Cu2Au13 (110) (space group P-1, triclinic), film 7.9 angstroms in thickness by DFT (r2SCAN) -> avg. NN distance r_NN 2.702 Å, z_max − z_min of the slab's atomic positions 6.878 Å, minimum interatomic distance 2.616 Å
In4Eu, film with its surfaces parallel to the (110) planes, roughly 9 Å in thickness, outermost In sites occupied by Tl by DFT-PBEsol -> workfunction 3.56 eV
Al4InAsSb3P (space group Cm, monoclinic) by PET-OMat-S (machine-learned potential) -> cell volume per atom 27.9 Å3/atom
RhRb3CsO4 (space group Cm, monoclinic) by M06-SX -> maximum spin magnetic moment on a single atom 1.781 μB, median optical transition energy 8.430 eV
Mg2CdHgTe4 (space group I-4), Sb substituting for Te, 1 in 16 by DFT (r2SCAN) -> cell parameter a 6.485 Å, lattice parameter c 13.17 Å, ⟨d⟩ from the doped site to its 4 NNs 2.805 Å, ΔV/V (per-atom volumes) 0.035 %
Cu3Ni8 (space group C2/m, monoclinic), Cu_Ni^{×} center (next to 2 Cu and 10 Ni), Ni-rich case, periodic cell with 33 atoms by N12 (remark: doubtful: it includes the strain energy of another functional's geometry) -> formation energy -0.06 eV
SnIn3Ag2Cu2Ni4 (space group Imm2, orthorhombic) by DFT-PBEsol -> cell volume per atom 17.0 Å3/atom
Cu3Ni2Pt (010) (space group Cm, monoclinic), film 5.2 angstroms in thickness by DFT-PBEsol -> workfunction 4.77 eV
AuLaO3 (100) (space group P21/m, monoclinic), film 3.8 angstroms in thickness by hybrid DFT (HSE06) -> theoretical direct gap E_g,dir 3.337 eV
Hf2O, (001) film, about 8 Å thick, with Zr for the outermost Hf by DFT-PBEsol -> workfunction 3.25 eV
Pd4LaSr3 (space group P4/mmm, tetragonal), V_La^{×} center, 32-atom host supercell, chemical potentials taken from the elemental phases by DFT (r2SCAN) (remark: doubtful) -> formation energy 2.84 eV
AlInAg2Sc4 (10-10) (space group R-3m, rhombohedral), film 4.2 angstroms in thickness by DFT-PBEsol -> workfunction 3.60 eV
In4GaAs3Sb2 (space group Cm), (010) surface, 4.4 Å film by PBEsol+D3(BJ) -> EA 3.56 eV
PtTa8 (100) (space group I4/mmm, tetragonal), film 14.4 angstroms in thickness by r2SCAN+SOC -> workfunction 3.95 eV
Cs2Te3 (space group Cmc21), (110) surface, 13.7 Å film by HSE06@PBE -> ionization energy 4.43 eV
Ni8Ta5 (space group R-3m, rhombohedral) by EAM (force field) -> lowest q = 0 optical phonon frequency ν_opt (minus sign if imaginary) -50.41 cm^-1
Hf4CoAg (space group P4/mmm), Cu substituting for Ag, 1 in 4 by DFT (r2SCAN) -> density of states within about 0.4 eV of the Fermi energy 0.642 states/eV per atom, electron spin polarization in an energy window around E_F -3.74 %, net magnetic moment of the simulation cell (spin only) 4.319 μB, maximum spin magnetic moment on a single atom 1.412 μB
Mn2GdSi2 (100) (space group I4/mmm, tetragonal), film 5.8 angstroms in thickness by HSE03 -> theoretical E_g 0.00 eV
Pb2RuCaO6 (space group P21/c, monoclinic) by mBEEF -> magnetization M 0.20 μB/atom
Au5Cr3 (space group Cmmm, orthorhombic) by hybrid DFT (HSE06) (remark: not the ground state) -> magnetization M 1.71 μB/atom
Ba2CN2Br2 (010) (space group C2/m, monoclinic), film 6.9 angstroms in thickness by DFT-PBEsol -> theoretical direct gap E_g,dir 2.950 eV
ordered GaTe0.5Se0.5 (space group C2/m, monoclinic), isolated sheet, thickness 1 layer by r2SCAN+D3(BJ) -> theoretical E_g 1.89 eV; vs lab value: GaTe0.5Se0.5 (alloy, monoclinic, C2/m): band gap 1.8 eV (nanostructure, photoluminescence)
Bi2AuCa (100) (space group P4/nmm, tetragonal), film 11.7 angstroms in thickness by DFT-PBEsol -> density of states within about 0.2 eV of the Fermi energy 0.495 states/eV per atom
AgY4 (space group I4/m, tetragonal), Pb_Ag center, 1 of 5 replaced by hybrid DFT (HSE06) -> density of states within about 0.4 eV of the Fermi energy 1.044 states/eV per atom
W5Ta3 (space group Im-3m, cubic), W_Ta^{×} center, 32-atom host supercell by DFT (r2SCAN) -> density of states within about 0.4 eV of the Fermi energy 0.480 states/eV per atom
Rh4Zr3Mg (11-20) (space group R-3m, rhombohedral), film 11.4 angstroms in thickness by DFT-PBEsol -> density of states within about 0.2 eV of the Fermi energy 0.544 states/eV per atom
Ti2TaSi6 (space group C222) by PBEsol+DMFT -> largest long-lived d-shell local moment in the paramagnetic state 0.098 μB, maximum equal-time d-shell moment 1.631 μB
Al7Ga2W2, film with its surfaces parallel to the (010) planes, ~12 Å thick, indexed on the ordered crystal's axes, outermost Ga replaced by In by hybrid DFT (HSE06) -> density of states within about 0.2 eV of the Fermi energy 0.363 states/eV per atom
PtNbSi (space group Pnma, orthorhombic), Ir_Pt center, 1 of 8 replaced by hybrid DFT (HSE06) -> density of states within about 0.4 eV of the Fermi energy 0.392 states/eV per atom
Cd2Mg2STe3 (010) (space group Cm, monoclinic), film 6.7 angstroms in thickness by TASK -> theoretical direct gap E_g,dir 3.318 eV
Ga2TiHf2 (space group P4/mbm, tetragonal), Pb_Ga center, 1 of 12 replaced by DFT-PBEsol -> density of states within about 0.4 eV of the Fermi energy 0.988 states/eV per atom
GaPd5Y (space group P4/mmm, tetragonal), Cd_Ga center, 1 of 4 replaced by r2SCAN+SOC -> density of states within about 0.4 eV of the Fermi energy 0.417 states/eV per atom